DFT results

GW (G₀W₀@r²SCAN) run on NbLaO₄ (#88), start: r²SCAN finished: calculated Eg = 6.34 eV; vs measured: NbLaO4 (monoclinic fergusonite, C2/c): band gap 4.35 eV (powder, UV-vis diffuse reflectance)
DFT-r2SCAN run on Y2In4O9 (P-3) finished: calculated Eg = 2.65 eV
DFT-r2SCAN run on SrPd9Sb2P3 (P4mm) finished: calculated Eg = 0.00 eV
DFT-HSE06 run on PdLi₂S₂ (#71) finished: calculated Eg = 1.87 eV
DFT-HSE06 run on Al2SnO4 (Ama2) finished: calculated Eg = 4.68 eV
DFT-HSE06 run on SnGaCaH (#156) finished: calculated Eg = 0.71 eV
DFT-HSE06 run on TlRbI₂ (#123) finished: calculated Eg = 2.63 eV
r²SCAN+rVV10 run on Cs2HfI6 (P-3m1) finished: calculated Eg = 2.44 eV
DFT-HSE06 run on ScOI (Pmmn) finished: calculated Eg = 3.13 eV
DFT-HSE06 run on HfLiKS₃ (#63) finished: calculated Eg = 2.50 eV
DFT-r2SCAN run on Nd₃DyB₄O₁₂ (#6) (remark: 4f levels left out) finished: calculated Eg = 5.22 eV
DFT-HSE06 run on ZnSrGe₂O₆ (#8) finished: calculated Eg = 4.97 eV